When orthorhombic FeSe2(101) with an orthorhombic PbZrO3(001) overlayer is calculated with r2SCAN+rVV10 with HSE06 band edges, the valence offset (film less substrate) is -0.25 eV and the conduction offset (film less substrate) is 1.65 eV.

When Cu2HgGeSe2S2 (space group C2, No. 5) is calculated with r²SCAN, the rms displacement at 298 K (S, a) is 0.097 Å, the rms displacement at 298 K (S, b) is 0.101 Å and the rms displacement at 298 K (S, c) is 0.102 Å.

We ran r2SCAN+rVV10 on Te0.71Se0.21Ga0.08 glass and found that its formation energy is -0.010 eV/atom.

When a substitutional Nb impurity at the Ti site in baddeleyite-type TiO2 (space group P21/c, No. 14) (at the allowed chemical potentials that minimize its formation energy) is calculated with r2SCAN with HSE06 band edges (remark: further charges may be stable), the formation energy with Fermi level in mid gap is -1.10 eV.

When holes in Tl6TeO12 (space group R-3) is calculated with HSE06+SOC (remark: The holes are so heavy that they may hop rather than move in bands, which the calculation assumes), the Seebeck coefficient at 300 K (doping 1e+18 per cm³) is 741 μV/K, the Seebeck coefficient at 300 K (doping 1e+19 per cm³) is 543 μV/K, the Seebeck coefficient at 300 K (doping 1e+20 per cm³) is 345 μV/K and the Seebeck coefficient at 300 K (doping 1e+21 per cm³) is 152 μV/K.

When Ni2IrPt (space group P4/mmm, No. 123) is calculated with r2SCAN+SOC, the orbital moments (spins along a, Ni) is 0.014 μB.

We ran r²SCAN on LaP5O14 (space group P21/c, No. 14) (temperature: 300 K) and found that its four phonon percent of heat carrying phonons scattering is 9 and its tunnelling percent of conductivity is 38.

When SrCaZnAsP (space group Cmc21, No. 36) is calculated with HSE06+SOC, the undoped Seebeck coefficient (a, 600 K) is -663 μV/K, the undoped Seebeck coefficient (b, 600 K) is 268 μV/K and the undoped Seebeck coefficient (c, 600 K) is 263 μV/K.

We ran r²SCAN on ZnP4 (space group P41212, No. 92) and found that its energy above hull is 57 meV/atom.

We ran r2SCAN+SOC on Y3BiO3 (space group C2/m) (remark: The undoped crystal's own electrons and holes change the coefficient by 10 μV/K or more up to 10¹⁹ per cm³ at 600 K and up to 10¹⁹ at 900 K, and the second set's often at heavier doping and lower temperature too. Those values hang on the gap, and on giving electrons and holes the same relaxation time. r2SCAN usually makes a gap too narrow. HSE06 gives these bands a gap of 0.70 eV) and found that its undoped Seebeck coefficient (third, 300 K) is -8 μV/K.

When AgCu2SbSe4 (space group I-42m, No. 121) is calculated with HSE06+SOC, the undoped Seebeck coefficient (300 K) is -358 μV/K, the undoped Seebeck coefficient (600 K) is -172 μV/K and the undoped Seebeck coefficient (900 K) is -95 μV/K.

When a substitutional Nb impurity at the Ce site in zircon-type CeSiO4 (at the allowed chemical potentials that minimize its formation energy) is calculated with r2SCAN with HSE06 band edges (remark: further charges may be stable), the formation energy with Fermi level at valence band top (charge +1) is -1.76 eV and the formation energy with Fermi level at valence band top (charge 0) is 0.69 eV.

We ran r2SCAN+rVV10 shifted to the HSE06 gap on C14H11F6N2OP (space group P-1) and found that its Abbe number is 5.7.

When Gd2O2Te (space group I4/mmm) is calculated with r2SCAN+SOC, the magnetic anisotropy constant is 0.23 MJ/m³ and the magnetic anisotropy energy is 0.070 meV per magnetic atom.

When Cl on O's site in SrGa2O4 (space group P21/c) (site 4e at 0.19 0.72 0.42, in the growth that favours it most) is calculated with r2SCAN with HSE06 band edges (remark: further charges may be stable), the formation energy with Fermi level in mid gap is 0.32 eV.

We ran r2SCAN with HSE06 band edges on Sn on Bi's site in γ-BiB3O6 (space group P21/c) (in the growth that favours it most) and found that its formation energy with Fermi level at valence band top (charge +1) is -0.25 eV.

We ran r²SCAN on TaFeNiIr (space group Pmmm, No. 47) and found that its field gradient's asymmetry (Ta) is 0.61, its highest NQR line (Ta) is 96.8 MHz and its field gradient Vzz (Fe) is -3.83 ×10²¹ V/m².

Experimentally, GeTe (R3m) has a shear modulus of 23.4 GPa (ultrasonic pulse-echo time of flight), a Young's modulus of 50.9 GPa (resonant ultrasound spectroscopy at room temperature) and a Poisson's ratio of 0.27 (resonant ultrasound spectroscopy at room temperature). We ran revPBE on rhombohedral GeTe and found that its isotropic shear modulus is 19.4 GPa, its isotropic Young's modulus is 46.5 GPa, its isotropic Poisson's ratio is 0.202, its elastic constant C11 is 77.7 GPa, its elastic constant C12 is 16.2 GPa and its elastic constant C13 is 14.1 GPa.

When MgRh2IrO6 (space group R3, No. 146) is calculated with r²SCAN, the rms displacement along one axis at 0 K (Mg) is 0.048 Å, the rms displacement along one axis at 0 K (Rh) is 0.029 Å, the rms displacement along one axis at 0 K (Ir) is 0.024 Å and the rms displacement along one axis at 0 K (O) is 0.049 Å.

We ran r2SCAN+SOC on MnCoSn4 (space group I422) and found that its magnetic anisotropy constant is 0.22 MJ/m³ and its magnetic anisotropy energy is 0.079 meV per magnetic atom.

When monoclinic B4C(010) with a cubic Cr(100) overlayer is calculated with r2SCAN+rVV10, the shortest distance across is 1.93 Å and the interface dipole is -0.64 eV.

We ran r2SCAN+SOC on Rb2Cu2CrS4 (space group P42/mcm, No. 132) and found that its magnetic anisotropy constant is 0.13 MJ/m³ and its magnetic anisotropy energy is 0.17 meV per magnetic atom.

When the Ba self-interstitial in BaZn2(PO4)2 (space group P21/c, No. 14) (at the allowed chemical potentials that minimize its formation energy) is calculated with r2SCAN with HSE06 band edges (remark: further charges may be stable), the formation energy with Fermi level at valence band top (charge +1) is -0.85 eV.

Experiment gives HgCrF6 (R-3) a volume of 13.54 Å³/atom (diffraction). We ran r2SCAN+U on HgCrF6 (space group P-1, No. 2) and found that its volume is 13.6 Å³/atom.